First-principles data

We ran GGA-PBEsol on a freestanding sheet of SbTeCl and found that its in-plane ⟨Y$_{2D}$⟩ is 31.96 N/m.

When trigonal InGa$_{3}$P$_{2}$As$_{2}$ [P3m1, No. 156] is calculated with GGA-PBEsol, the directional harmonic mean hole mass ⟨1/m$_{h}$*⟩⁻¹ is 0.122 m_0.

We ran r²SCAN on rhombohedral InAlSb$_{2}$ [R3m, No. 160] ((0001) plane strained biaxially by +2%, remaining dimensions unchanged) and found that its m$_{e}$* is 0.04 m_0.

When ScAlO3 perovskite [Pnma] is calculated with r²SCAN, the calculated VBM–CBM gap is 5.2 eV.

When trigonal W$_{2}$MoVTe$_{8}$ [P3m1, No. 156] ((0001) plane strained biaxially by +1.5%) is calculated with r²SCANh, the maximum local spin moment is 1.396 μ_B.

We ran HSE12s on monoclinic Ti$_{10}$TaNb [C2/m, No. 12] ((001) plane strained biaxially by +2.4%) and found that its calculated VBM–CBM gap is 0.0 eV.

We ran MACE-MPA-0 (machine-learned potential) on orthorhombic MnSn$_{2}$TaO$_{8}$ [Imm2, No. 44] and found that its max. Γ phonon freq. (computed cell) is 755.3 cm⁻¹ and its ΔE vs. Cmmm order is -6.476 meV per atom.

We ran GGA-PBEsol on rhombohedral Sc$_{2}$Rh$_{4}$ZnPb [R$\bar{3}$m, No. 166] and found that its DOS within ~0.2 eV of E$_{F}$ is 0.231 states/eV per atom, its G$_{VRH}$ is 72.71 GPa, its VRH-averaged elastic modulus E is 190.7 GPa, its elastic stiffness c11 is 276.3 GPa, its elastic stiffness c12 is 120.9 GPa and its elastic stiffness c13 is 111.3 GPa.

We ran GGA-PBEsol on tetragonal Ce$_{3}$ZnN [P4/mmm, No. 123] and found that its heat of formation is -0.7 eV per atom.

When β-InSe ((0001) plane strained biaxially by +2%, remaining dimensions unchanged) is calculated with SevenNet-l3i5+D3(BJ) (machine-learned potential), the E$_{strained}$ − E$_{unstrained}$ is 6.314 meV per atom and the ⟨σ$_{∥}$⟩ (tension positive) is 1.611 GPa.

When ZrRuCoGe [P-43m] is calculated with MACE-MPA-0 (machine-learned potential), the heat of formation is -0.5 eV per atom.

We ran HSE06+BSE on monoclinic C$_{3}$BrN [P2$_{1}$/m, No. 11] (under 3 GPa) and found that its binding energy E$_{b}$ of the lowest-energy direct exciton is 1.711 eV and its refractive index at 589 nm including excitonic effects is 2.186.

When orthorhombic MgSnHfO$_{4}$ [Imma, No. 74] is calculated with MACE-MPA-0 (machine-learned potential) (remark: without LO-TO splitting), the highest-frequency Γ mode without LO–TO splitting is 624 cm⁻¹.

When trigonal Al$_{6}$N$_{2}$P$_{3}$As [P3m1, No. 156] ((0001) plane strained biaxially by +1%) is calculated with SCAN+rVV10, the calculated VBM–CBM gap is 0.0 eV.

When C9H7P3 [P-1] is calculated with HSE06+D3, the calculated VBM–CBM gap is 1.9 eV.

When rhombohedral Sr$_{3}$Bi$_{2}$Te$_{6}$ [R$\bar{3}$m, No. 166] is calculated with r²SCAN+D3(BJ), the directional harmonic mean hole mass ⟨1/m$_{h}$*⟩⁻¹ is 0.603 m_0.

We ran PET-OMAD-S (machine-learned potential) on CsCl-type CsBr [Pm$\bar{3}$m, No. 221] ((110) plane strained biaxially by -2.4%) and found that its volume per atom is 37 Å³/atom.

In experiments on HgO (montroydite, Pnma), the formation enthalpy is -21.71 kcal/mol, or -0.4707 eV/atom (red form). When zinc-blende HgO is calculated with HSE (remark: doubtful: it includes the strain energy of another functional's geometry), the heat of formation is -0.1 eV per atom.

When unstrained Fe0.25Pt0.75 (alloy, Fm-3m) is measured, the saturation moment per atom is 0.94 μB (4.2 K, magnetization). We ran SCAN+rVV10 on L12 FePt$_{3}$ [Pm$\bar{3}$m, No. 221] ((001) plane strained biaxially by +1.6%) (remark: not the ground state) and found that its net spin moment is 1.1 Bohr magnetons per atom.

We ran HISS on orthorhombic Mn$_{3}$Al$_{2}$B$_{2}$ [Cmmm, No. 65] (in the ferromagnetic phase) and found that its net spin moment is 0.7 Bohr magnetons per atom.

When rhombohedral InAl$_{4}$As$_{4}$Sb [R3m, No. 160] ((0001) plane strained biaxially by +1%, remaining dimensions unchanged) is calculated with GGA-PBEsol, the calculated minimum direct band gap is 0.435 eV.

We ran GGA-PBEsol on monoclinic Ba$_{2}$PbWO$_{6}$ [C2/m, No. 12] and found that its volume per atom is 16 Å³/atom.

We ran HSE on Ni5CuIn9 [P31m] and found that its heat of formation is -0.2 eV per atom.

When orthorhombic Zr$_{3}$TaAu$_{8}$ [Immm, No. 71] is calculated with SevenNet-0 (machine-learned potential), the min. optical phonon freq. at Γ (imag. as negative) is 22.20 cm⁻¹.

When BaCdH4F8 [F222] (on the lattice of SrCdH4F8) is calculated with HSE (remark: doubtful), the directional harmonic mean hole mass ⟨1/m$_{h}$*⟩⁻¹ is 3.367 m_0.

We ran GGA-PBEsol on MgSiO3 [P21/c] (+2% biaxial strain in the (100) plane) and found that its m$_{e}$* is 0.42 m_0.

We ran HSE06+D3 on Ca2PbCl6 [P-31m] (+0.75% biaxial strain in the (0001) plane) and found that its out-of-plane strain normal to (0001) is -0.774 %.

We ran r²SCAN on orthorhombic Mo$_{2}$Ag$_{3}$Co$_{3}$ [Amm2, No. 38] and found that its net spin moment is 0.6 Bohr magnetons per atom.

When rhombohedral CsMnF$_{6}$ [R$\bar{3}$m, No. 166] is calculated with r²SCAN, the heat of formation is -2.5 eV per atom.

When CoRu2Cu [P4/mmm] is calculated with r²SCAN, the volume per atom is 13 Å³/atom.

When trigonal InBP$_{2}$ [P3m1, No. 156] is calculated with LDA, the DOS within ~0.2 eV of E$_{F}$ is 0.147 states/eV per atom.

When ZrTa2Fe3 [P4/mmm] is calculated with WC, the net spin moment is 0.3 Bohr magnetons per atom.